Computed values

Li3SbNi2O6 (C2/m) by PBEsol -> max. atomic spin moment m_s 1.545 Bohr magnetons [experiment: ordered moment 1.62 μB (for Ni, low-temperature neutron powder diffraction)]
K2IrO4 (C2/m, no. 12) by PBEsol (remark: doubtful: differences from other cells or methods may come from unequal k-meshes, smearings or other settings) -> max. atomic spin moment m_s 0.365 Bohr magnetons
γ-cupric molybdate by PBEsol -> max. atomic spin moment m_s 0.546 Bohr magnetons
KVSe2 (P63/mmc, no. 194), (11-20) facet, 3.5 Å film by r2SCAN -> max. atomic spin moment m_s 1.845 Bohr magnetons
Li5CrCl8 (Cmmm, no. 65) by PBEsol -> max. atomic spin moment m_s 2.701 Bohr magnetons
UAsS (P4/nmm, no. 129), (100) facet, 9.5 Å film by HISS -> max. atomic spin moment m_s 2.469 Bohr magnetons
HfVF6 (Fm-3m, no. 225) by r2SCAN+D3(BJ)-ATM -> max. atomic spin moment m_s 2.411 Bohr magnetons
Cs2NaTiCl6 (Fm-3m, no. 225), (110) facet, 7.3 Å film by r2SCAN -> max. atomic spin moment m_s 0.855 Bohr magnetons
rhombohedral bismuth iron oxide (R3c, no. 161) by LDA+U -> max. atomic spin moment m_s 4.122 Bohr magnetons [experiment: ordered moment 3.75 μB (R3c, for Fe)]
Cs8In4SeCl19 (I4/mmm, no. 139) by r2SCAN -> max. atomic spin moment m_s 0.610 Bohr magnetons
CuC4N6 (P42/mnm, no. 136) by rev-vdW-DF2 -> max. atomic spin moment m_s 0.637 Bohr magnetons, median optical transition energy 5.688 eV [experiment: CuC4N6 (Pnnm): ordered moment 1.05 μB (powder, for Cu)]
2H-chromium disulfide, substitutional bismuth on the chromium site (BiCr), 1 in 8 by rVV10 -> max. atomic spin moment m_s 1.204 Bohr magnetons
TbTaO4 (terbium orthotantalate) (C2/c, no. 15) by PBEsol -> max. atomic spin moment m_s 5.848 Bohr magnetons [experiment: ordered moment 7.5 μB (monoclinic fergusonite (M), for Tb, 1.5 K, powder neutron diffraction)]
MnHfAs2O8 (I-4m2, no. 119) by mTASK (remark: not the ground state) -> max. atomic spin moment m_s 4.716 Bohr magnetons
CaFeOSe (P21, no. 4) by rev-vdW-DF2+U -> max. atomic spin moment m_s 3.573 Bohr magnetons [experiment: CaFeOSe (Cmc21): ordered moment 3.52 μB (for Fe, 5 K, powder neutron diffraction)]
orthorhombic YFeO3 (Pnma), (001) surface, 10.3 Å film by HSE06 (remark: doubtful: the run may have ended in a false, metastable or unconverged electronic or spin state) -> max. atomic spin moment m_s 3.913 Bohr magnetons
MgPSe3, substitutional silicon on the phosphorus site (SiP) in a sheet, 12.5% Si by PBEsol -> max. atomic spin moment m_s 0.060 Bohr magnetons
Se36S17I (C2, no. 5) by PBEsol+D3(BJ) (remark: doubtful: the moment doesn't fit the electron count, so bands are partly filled on this k-mesh) -> max. atomic spin moment m_s 0.074 Bohr magnetons
Mg6VFeO8 (P4/mmm, no. 123) by r2SCAN -> max. atomic spin moment m_s 3.449 Bohr magnetons
MgVO3 (Cmcm, no. 63) by vdW-DF -> max. atomic spin moment m_s 0.976 Bohr magnetons
InZnVF6 (P312, no. 149), (11-20) facet, 10.7 Å film by HISS -> max. atomic spin moment m_s 1.650 Bohr magnetons
La2CoPtO6 (P21/c), (010) surface, 5.8 Å film by HISS -> max. atomic spin moment m_s 2.998 Bohr magnetons
Pr2NBi (P4/nmm), (100) surface, 4.6 Å film by PBEsol (remark: doubtful: the result may have an error that comes from the set-up or the analysis) -> max. atomic spin moment m_s 1.853 Bohr magnetons
MgGd3AlS7 (P63, no. 173) by BEEF-vdW -> max. atomic spin moment m_s 6.746 Bohr magnetons
In2GaP2As (Cm), neutral P vacancy (site 1 of 4), 36-atom cell by RS-DDH -> max. atomic spin moment m_s 0.148 Bohr magnetons
TlCuMnSe2 (I-4m2, no. 119) by GAM (remark: not the ground state) -> max. atomic spin moment m_s 4.282 Bohr magnetons
YFeF6 (C2/m, no. 12), nanosheet, 1 layer by HISS -> max. atomic spin moment m_s 4.326 Bohr magnetons
MnPtSeS3 (Pm, no. 6) by SCAN+rVV10 (remark: not the ground state) -> max. atomic spin moment m_s 3.180 Bohr magnetons, mixing energy relative to MnPtSe4 and MnPtS4 in the P2/m structure 4.534 meV/atom
CaHfV2O8 (I-4m2), neutral V vacancy (site 1 of 2), 36-atom cell by r2SCAN (remark: doubtful: two programs disagree under PBEsol) -> max. atomic spin moment m_s 0.796 Bohr magnetons
VIn2AlO6 (R3, no. 146) by AK13 -> max. atomic spin moment m_s 1.938 Bohr magnetons
Fe5CoNi4, (110)-oriented slab, about 8 Å thick ({310} on the underlying tetragonal axes), with Pt for the outermost Fe by HSE06 -> max. atomic spin moment m_s 3.382 Bohr magnetons
NaMnSi2O6 (C2/c) by PBEsol -> max. atomic spin moment m_s 3.317 Bohr magnetons